Simulation summary

Calculations on P63/mmc MoTe2(0001) on R-3m AgScO2(0001) with r2SCAN+rVV10 with HSE06 band edges yield a valence band offset ΔE_v (positive if lower in AgScO2) of -0.237 eV and a conduction band offset ΔE_c (positive if lower in AgScO2) of -2.55 eV. With r2SCAN+rVV10 with HSE06 band edges, we obtain for rock-salt LiF (100)/rock-salt NiO (100) a valence band offset ΔE_v (positive if lower in NiO) of -4.26 eV and a conduction band offset ΔE_c (positive if lower in NiO) of 2.96 eV. With r2SCAN+rVV10, we obtain for trigonal CaMg2N2 (0001) covered by cubic SrO (100) a W_sep of 0.537 J m-2, a minimum interfacial distance of 2.20 angstrom and a potential step due to the interface dipole of -1.35 eV. With r2SCAN+rVV10 with HSE06 band edges, we obtain for cubic YZn (100) deposited on cubic ZnS (100) (remark: this method failed a lab check: a barrier's change between two metals on one substrate) an n-type Schottky barrier of 1.52 eV and a p-type Schottky barrier of 1.88 eV. In experiments on SrPbO3 (Pnma), the band gap is 1.76 eV (optical). With hybrid DFT (HSE06), we obtain for orthorhombic perovskite strontium plumbate a theoretical bandgap energy of 1.38 eV. With r2SCAN+rVV10, we obtain for B2 CoHf (partner: MgO(001), face: (0 0 1)) a r2SCAN+rVV10 work of adhesion to MgO(001) of 2.35 J m-2. With r2SCAN+rVV10, we obtain for tetragonal AlInAs2 (100) [zincblende (110)] covered by β-PbF2 (110) a W_sep of 1.38 J m-2, a minimum interfacial distance of 1.74 angstrom and a potential step due to the interface dipole of -1.50 eV. Calculations on tetragonal Ba2SnO4 (001) covered by trirutile ZnSb2O6 (100) with r2SCAN+rVV10 yield a W_sep of 0.493 J m-2, a minimum interfacial distance of 2.72 angstrom and a potential step due to the interface dipole of 2.08 eV. Calculations on the iron cobalt boride Fe5Co4B2 (I41/amd) with DFT (r2SCAN) yield a formation energy from the elements of -0.20 eV atom⁻¹. With r2SCAN+rVV10, we obtain for hexagonal BN (0001) covered by tetragonal TaMoN (001) (remark: this method failed a lab check: work of separation) a W_sep of 0.550 J m-2. With HSE06 + SOC, we obtain for the interface of In0.125Ga0.875N with Al0.1875Ga0.8125N on a (0001) GaN substrate a conduction band offset ΔE_c (positive if lower in In0.125Ga0.875N) of 0.551 eV, a theoretical band gap of In0.125Ga0.875N of 2.75 eV and a theoretical band gap of Al0.1875Ga0.8125N of 3.57 eV. Calculations on orthorhombic KNbO3 (010) covered by hexagonal YGa2 (10-11) with r2SCAN+rVV10 (remark: this method failed a lab check: work of separation) yield a W_sep of 1.50 J m-2. Calculations on hexagonal Ru (10-10) deposited on tetragonal SnF4 (001) with r2SCAN+rVV10 with HSE06 band edges (remark: this method failed a lab check: a barrier's change between two metals on one substrate) yield an n-type Schottky barrier of 0.0147 eV and a p-type Schottky barrier of 5.53 eV. Calculations on rhombohedral CdCl2 (0001) covered by hexagonal Ru7B3 (0001) with r2SCAN+rVV10 yield a minimum interfacial distance of 2.45 angstrom and a potential step due to the interface dipole of 0.600 eV. With r2SCAN+rVV10, we obtain for orthorhombic InGaN2 (110) [wurtzite (10-10)] covered by tetragonal MgF2 (101) a W_sep of 0.665 J m-2, a minimum interfacial distance of 2.04 angstrom and a potential step due to the interface dipole of 0.168 eV. Calculations on rhombohedral PdCoO2 (0001) deposited on orthorhombic AlGaN2 (100) [wurtzite (11-20)] with r2SCAN+rVV10 with HSE06 band edges (remark: this method failed a lab check: a barrier's change between two metals on one substrate) yield an n-type Schottky barrier of 2.67 eV and a p-type Schottky barrier of 1.72 eV.